First-principles data

Task: estimate the r²SCANh result for triclinic disilver dimolybdate ((100) plane strained biaxially by +2%, remaining dimensions unchanged).
Answer: calculated Eg^dir 3.299 eV
When unstrained Ag2Mo2O7 (P-1) is measured, the smallest direct gap is 2.71 eV (diffuse reflectance).

Task: estimate the B1WC result for CdMg2BN3 [P63/mmc, No. 194].
Answer: calculated Eg^dir 0.787 eV

Task: estimate the rMGGAC result for CdAg2SiO4 [I-4, No. 82].
Answer: calculated Eg^dir 1.082 eV

Q: What does SCAN give for ordered LaTa0.5Nb0.5O4 [C2, No. 5] (+1.6% equibiaxial strain in (100))?
A: The calculated Eg^dir is 4.551 eV.

Q: What does HSE06 give for copper(I) dicyanamide [Pnma, No. 62] (remark: doubtful: it relaxed to a cell whose proportions differ from the given one's by over 8%)?
A: The calculated Eg^dir is 4.728 eV.

Task: estimate the HSE06+D3 result for ZrSn2PtSe8 [P2/m] (at 3 GPa).
Answer: calculated Eg^dir 0.997 eV

Q: What does HSE06@PBE give for sodium metaantimonate [Cmcm, No. 63] (-1% [010] uniaxial strain)?
A: The calculated Eg^dir is 2.594 eV.
In the lab, unstrained NaSbO3 (ilmenite, R-3) shows a band gap of 3.6 eV.

Q: What does HSE06+D3 give for C6H12S2 [P-1, No. 2]?
A: The calculated Eg^dir is 3.441 eV.

Q: What does DSH give for WLi8Se3O16 [P2, No. 3]?
A: The calculated Eg^dir is 6.180 eV and the optical transition energy (median) is 13.45 eV.

Task: estimate the M06-SX result for ordered W0.25Mo0.75Se2 [P-6m2, No. 187] (-2% equibiaxial strain in (0001)).
Answer: calculated Eg^dir 2.299 eV

Q: What does HISS give for ordered Mg0.5Cd0.5Cl [R-3m, No. 166] (remark: doubtful: the gap is so narrow that the bands may be crossed or inverted)?
A: The calculated Eg^dir is 0.986 eV.

Task: estimate the r²SCAN result for orthorhombic Bi2Se3 [Pnma] (+2.25% shear strain between [010] and [001]).
Answer: calculated Eg^dir 1.272 eV
Experiment gives unstrained Bi2Se3 (tetradymite, R-3m) a band gap of 0.27 eV (298 K).

Q: What does rMS-RPBEl give for C17H10FN3O2 [P-1, No. 2] (pressure: 3 GPa)?
A: The calculated Eg^dir is 2.288 eV.

Task: estimate the PBEsol result for COTe [R3m].
Answer: calculated Eg^dir 3.001 eV

Task: estimate the evGW@r²SCAN result for BiN2F5 [Immm, No. 71] (fixed SbN2F5 cell).
Answer: calculated Eg^dir 8.336 eV

Task: estimate the DD-r²SCANH result for YDS [P21/m, No. 11].
Answer: calculated Eg^dir 8.742 eV

Q: What does HSE06 give for AlCsAsH [P3m1, No. 156] (+1.6% equibiaxial strain in (0001))?
A: The calculated Eg^dir is 2.503 eV, the direction-averaged hole mass mh (harmonic mean) is 1.105 m₀, the ΔE vs. the undeformed cell is 3.520 meV atom⁻¹ and the average in-plane normal stress (+ tensile, − compressive) is 1.392 GPa.

Q: What does HSE06 give for wolframite-type indium orthovanadate (+0.8% equibiaxial strain in (001))?
A: The calculated Eg^dir is 3.026 eV.

Task: estimate the r²SCAN result for Zn2BeMg2Te5 [I-4m2, No. 119] (-2.4% [110] uniaxial strain).
Answer: calculated Eg^dir 2.352 eV

Task: estimate the r²SCAN+D3(BJ) result for C10H6S2 [P-1, No. 2] (pressure: 3 GPa).
Answer: calculated Eg^dir 2.260 eV

Q: What does HSE06 give for hexagonal yttrium(III) oxide [P-3m1, No. 164] (-2.4% [1-100] uniaxial strain)?
A: The calculated Eg^dir is 6.059 eV, the direction-averaged hole mass mh (harmonic mean) is 0.895 m₀, the ΔE vs. the undeformed cell is 2.295 meV atom⁻¹ and the uniaxial stress σ (positive in tension) is -2.390 GPa.
As measured, unstrained Y2O3 (Ia-3) has a band gap of 5.6 eV (approximate value).

Task: estimate the r²SCAN+D3(BJ) result for C4H12P10S8 [P-1, No. 2] (pressure: 2 GPa).
Answer: calculated Eg^dir 0.806 eV

Q: What does r²SCAN+SOC give for Mo2AgLuO8 [P-3m1, No. 164] (pressure: 5 GPa)?
A: The calculated Eg^dir is 3.155 eV.
Measurements on Mo2AgLuO8 (scheelite-type, I41/a) at ambient pressure find a band gap of 3.08 eV.

Task: estimate the r²SCANh result for Ga2AuAgSe4 [I-4, No. 82] (uniaxial [100] strain of +2.25%, laterally clamped).
Answer: calculated Eg^dir 0.701 eV